With optB88-vdW, we obtain for tetragonal TaW4 intermetallic (space group I4/m, #87) a density of states N(E) averaged over approximately E_F ± 0.2 eV of 0.385 states/eV per atom. Calculations on tetragonal TiRh2Pd intermetallic (space group P4/mmm, #123) with PET-OMAD-S (machine-learned potential) yield an arithmetic mean of the Voigt and Reuss shear moduli of 121.1 GPa, a Hill Young's modulus E_H of 308.6 GPa, a C11 of 341.0 GPa, a C12 of 168.9 GPa, a C13 of 174.8 GPa and a C33 of 333.6 GPa. Calculations on tetragonal Li2TlAsO4 (space group I-42m, #121) with r²SCAN+rVV10 yield a hole effective mass (harmonic mean over directions) of 1.088 m_0. Calculations on orthorhombic SiGa (space group Amm2, #38) with HSE06 yield a theoretical E_g of 0.0 eV. Calculations on monoclinic Cd4MgBeSe5Te (space group Cm, #8) with GGA-PBEsol (remark: doubtful) yield an average electronic part of the relative permittivity of 7.057 and a static refractive index n(0) averaged over directions of 2.656. With GFN1-xTB (tight binding), we obtain for tetragonal AlB4N5 (space group I-4m2, #119) (-2.25% equibiaxial strain in (001), other strain components zero) a theoretical minimum direct energy gap of 2.195 eV. Calculations on AlB2-type HfB2 ([11-20] axis strained uniaxially by +3%) with r²SCAN yield a V/N of 10 Å^3/atom. In the lab, unstrained HfB2 (P6/mmm) shows a volume of 9.90 Å³/atom (diffraction). Calculations on tetragonal Ge9Si (space group I-4, #82) with HSE06 yield a theoretical E_g of 0.9 eV. With r²SCAN+D3(BJ)-ATM, we obtain for orthorhombic CdB2O4 (space group Cccm, #66) ([100] axis strained uniaxially by -1.6%) a V/N of 9 Å^3/atom. Calculations on tetragonal Rb2HfFBr5 (space group I4mm, #107) with r²SCAN (remark: without LO-TO splitting) yield a highest optical phonon frequency at Γ of 567 cm^-1. Calculations on trigonal Hf2TiSe3Te3 (space group P3m1, #156) with HSE06+D3(BJ) yield a V/N of 25 Å^3/atom. With r²SCAN, we obtain for Ca2AlNbO6 (space group Fm-3m) a V/N of 11 Å^3/atom. With r²SCAN, we obtain for L10 NbIr (+1.6% equibiaxial strain in (110), other strain components zero) (remark: without LO-TO splitting) a highest optical phonon frequency at Γ of 186 cm^-1. Calculations on ScPdCuZn (space group F-43m) with MACE-MPA-0 (machine-learned potential) (remark: without LO-TO splitting) yield a highest optical phonon frequency at Γ of 206 cm^-1. With r²SCAN, we obtain for RaAsH (space group R3m) (remark: doubtful) an average electronic part of the relative permittivity of 6.020 and a static refractive index n(0) averaged over directions of 2.454. Calculations on monoclinic Pb2MgSnTe4 (lead magnesium tin telluride) (space group P2/m, #10) with GGA-PBEsol (remark: doubtful: the gap is so narrow that the bands may be crossed or inverted) yield a theoretical minimum direct energy gap of 0.275 eV. Calculations on trigonal ZrSnS2Te2 (space group P3m1, #156) with HSE06+D3(BJ) yield a density of states N(E) averaged over approximately E_F ± 0.2 eV of 0.092 states/eV per atom. With HSE06, we obtain for orthorhombic RuPt5 intermetallic (space group Cmmm, #65) (remark: without LO-TO splitting) a highest optical phonon frequency at Γ of 198 cm^-1. With r²SCAN, we obtain for stannite Cu2CdGeTe4 a V/N of 29 Å^3/atom. With HSE06, we obtain for Si9Ge3N16 (space group P1) (remark: doubtful: it includes the strain energy of another functional's geometry) a mixing enthalpy with respect to P31c Si3N4 and P31c Ge3N4 of 4.082 meV atom⁻¹. Calculations on MgCdZn2 (space group I4/mmm) (on the lattice of MgAuZn2) with r²SCAN yield a lowest Γ-point phonon frequency excluding acoustic modes (imaginary reported as negative) of 132.4 cm^-1. Calculations on D019 WCo3 (space group P6_3/mmc, #194) ((0001) in-plane biaxial strain of -3%) with HSE06 yield a density of states N(E) averaged over approximately E_F ± 0.2 eV of 0.191 states/eV per atom, a spin polarization near E_F of -26.06 % and a largest local magnetic moment (spin contribution) of 1.133 μ_B. With rVV10, we obtain for trigonal HfSn4S6Se4 (space group P3m1, #156) a lowest Γ-point phonon frequency excluding acoustic modes (imaginary reported as negative) of 13.47 cm^-1. With GGA-PBEsol, we obtain for MnFeAl4 (space group P4/mmm) a net magnetization of 0.2 Bohr magnetons per atom. Calculations on monoclinic SnPb2O6 (tin lead oxide) (space group C2/m, #12) with LDA (remark: doubtful: it includes the strain energy of another functional's geometry) yield a mixing enthalpy with respect to C2/m PbO2 and C2/m SnO2 of 2.993 meV atom⁻¹. With GGA-PBEsol, we obtain for tetragonal In2GaAlP4 (indium gallium aluminum phosphide) (space group P-4m2, #115) (remark: without LO-TO splitting) a highest optical phonon frequency at Γ of 422 cm^-1. With PET-OMat-S+D3(BJ) (machine-learned potential), we obtain for 1T-HfS2 (space group P-3m1) a V/N of 21 Å^3/atom. Calculations on orthorhombic Hf3TiIr4 intermetallic (space group Imm2, #44) ((100) in-plane biaxial strain of -0.5%) with r²SCAN yield a density of states N(E) averaged over approximately E_F ± 0.2 eV of 0.600 states/eV per atom, a strain energy of 1.184 meV atom⁻¹ and a mean in-plane normal stress in the tension-positive convention of -2.237 GPa. Calculations on Ni2CuAl5 (space group Pm) with MACE-MPA-0 (machine-learned potential) (remark: without LO-TO splitting) yield a highest optical phonon frequency at Γ of 429 cm^-1. With GGA-PBEsol, we obtain for tetragonal Nb8Cu3Ag intermetallic (space group I4mm, #107) a theoretical E_g of 0.0 eV. With r²SCAN, we obtain for tetragonal HfCr5Ga2 intermetallic (space group P-4m2, #115) a lowest Γ-point phonon frequency excluding acoustic modes (imaginary reported as negative) of 119.8 cm^-1. Calculations on wurtzite-derived Zn2PN3 (+2% equibiaxial strain in (010), other strain components zero) with HSE06 yield a theoretical E_g of 3.8 eV. When unstrained Zn2PN3 (Cmc21) is measured, the band gap is 3.7 eV (powder, diffuse reflectance).